Calculated properties

ReMn2Cu3Al6 [C2/m] (+4.5% uniaxial strain along [001], other dimensions held) was studied in PBE, where its density of states within about 0.4 eV of the Fermi energy equals 0.477 states/eV per atom, its electron spin polarization in an energy window around EF equals -19.88 %, its maximum spin magnetic moment on a single atom equals 2.631 μB, its strain energy per atom equals 15.68 meV per atom and its longitudinal stress in uniaxial tension (+) or compression (−) equals 7.838 GPa. ordered Cd0.5Hg0.5Se0.5Te0.5 [P3m1, No. 156] was studied in r²SCAN, where its atomic volume equals 32.3 Å³/atom. Mo2WNbGe8 [Pmmm, No. 47] was studied in PBEsol, where its lattice parameter a equals 3.311 Å, its cell parameter along the b axis equals 6.635 Å, its cell parameter along the c axis equals 8.259 Å, its density ρ equals 9.606 g/cm^3 and its mean nearest-neighbour distance equals 2.685 Å. Within r²SCAN, NbWSe4 [P-6m2] (+2.4% biaxial strain in the (0001) plane) is found to have a density of states within about 0.2 eV of the Fermi energy of 0.460 states/eV per atom. Within PBE, GeSiO4 [C2] (+4.5% biaxial strain in the (001) plane) is found to have a computed minimum direct band gap of 4.144 eV. RuNiSi4 [R-3m] was studied in PBEsol, where its density of states within about 0.2 eV of the Fermi energy equals 0.353 states/eV per atom. TaPb2LaO6 [R3, No. 146] was studied in HSEsol, where its computed electronic band gap equals 3.33 eV. Within PBEsol, NbLiO2S [Cc, No. 9] is found to have a minimum first-shell distance around Nb of 1.846 Å and a longest Nb bond length in the first coordination shell of 2.174 Å. MnSe [R-3m, No. 166] (at 4 GPa) was studied in BLYP, where its atomic volume equals 19.7 Å³/atom. In experiments on MnSe (P63mc) at ambient pressure, the volume is 24.70 Å³/atom (diffraction). Mo3TiS7Se [P3m1, No. 156] was studied in rev-vdW-DF2 (remark: doubtful: it includes the strain energy of another functional's geometry), where its E_f equals -1.05 eV/atom. GeSiCSn [Pmm2, No. 25] was studied in r²SCAN, where its atomic volume equals 18.1 Å³/atom. Within LDA, CrSSe [P3m1, No. 156] is found to have a computed electronic band gap of 0.00 eV. Cu3Ba3SiGe2 [R32, No. 155] was studied in SevenNet-0 (machine-learned potential), where its atomic volume equals 26.6 Å³/atom. Ga2Al7P3As6 [Cm, No. 8] was studied in PBEsol, where its orientationally averaged effective hole mass (harmonic average) equals 0.236 mₑ. Within rev-vdW-DF2, LiOH [P4/nmm, No. 129] (+2% biaxial strain in (001), no Poisson relaxation) is found to have a computed electronic band gap of 4.00 eV. Within mBJ, spinel Rh2CoO4 ((001) in-plane biaxial strain of -2%) is found to have a maximum spin magnetic moment on a single atom of 2.737 μB. As measured, Rh2CoO4 (Fd-3m) has an ordered moment of 3.11 μB (for Co, at 4 K, by neutron diffraction, on a powder). GeSi5 [I-4m2, No. 119] (at 1 GPa) was studied in GW (G0W0 from PBE), where its computed electronic band gap equals 1.00 eV. Within PBEsol, NiCoFe2B2 [Pma2, No. 28] is found to have a magnetic moment of 0.71 μB per atom. Within PBEsol, Mo2KO4 [Fd-3m, No. 227] (remark: not the ground state) is found to have a magnetic moment of 0.56 μB per atom. ordered Sn0.5Ge0.5O [P4/nmm, No. 129] was studied in HSE06, where its computed electronic band gap equals 1.66 eV. Within MACE-MPA-0 (machine-learned potential), YHF [F-43m, No. 216] (at 8 GPa) is found to have an atomic volume of 12.4 Å³/atom. A two-dimensional structure of GaTe (+6% in-plane uniaxial strain perpendicular to the shortest lattice vector) was studied in SevenNet-l3i5 (machine-learned potential), where its strain energy per atom equals 16.58 meV per atom and its uniaxial stress (tension positive) equals 2.415 N/m. SrMn2As2 [P-3m1] (+1% biaxial strain in the (0001) plane) was studied in PBEsol (remark: not the ground state), where its atomic volume equals 20.0 Å³/atom. Within rev-vdW-DF2, TiSn [P63/mmc] (remark: without LO-TO splitting) is found to have a highest Γ-point phonon frequency of 257 cm^-1. Within PBE, SrO [P6_3/mmc, No. 194] (lattice parameters set to BaO values) is found to have a computed minimum direct band gap of 2.251 eV. In the lab, unstrained SrO (NaCl structure, Fm-3m) shows a smallest direct gap of 5.79 eV (2 K, at X). Within HSE06, NiTlCs2F6 [Fm-3m, No. 225] is found to have a maximum spin magnetic moment on a single atom of 1.574 μB. Within EAM (force field), Cu5Ni3 [Cm, No. 8] is found to have a bulk modulus of 151 GPa. Within LDA, CuAgCl2 [P3m1, No. 156] (+3.6% biaxial strain in (0001), no Poisson relaxation) is found to have a strain energy per atom of 14.28 meV per atom and a ⟨σ∥⟩ (tension positive) of 3.124 GPa. Within r²SCAN, BiPS4 [Cmcm, No. 63] is found to have a computed minimum direct band gap of 1.676 eV. Within PBE, CdS [P6_3mc, No. 186] (remark: doubtful) is found to have a static dielectric constant of 10.2. When CdS (wurtzite, P63mc) is measured, the static permittivity is 8.7 (298 K, clamped). ScMg4Na [F-43m, No. 216] was studied in PBEsol, where its lattice parameter a equals 8.398 Å, its density ρ equals 1.852 g/cm^3, its mean nearest-neighbour distance equals 3.126 Å, its minimum first-shell distance around Sc equals 3.480 Å and its longest Sc bond length in the first coordination shell equals 3.637 Å. BiMoF [P-6m2, No. 187] was studied in r²SCAN, where its magnetic moment equals 0.36 μB per atom.